First-principles data

LDA predicts that Si3GeO8 [P3m1] has a volume of 17.9 Å³/atom.

PBE predicts that MgGeAsP [I212121] has a volume of 24.0 Å³/atom.

PBE gives rutile-type ZrO2 [P42/mnm] a volume of 13.1 Å³/atom. As measured, ZrO2 (P21/c) has a volume of 11.73 Å³/atom (298 K, diffraction).

PET-OMat-S (machine-learned potential) predicts that TiCo [Pm-3m] has a volume of 13.3 Å³/atom.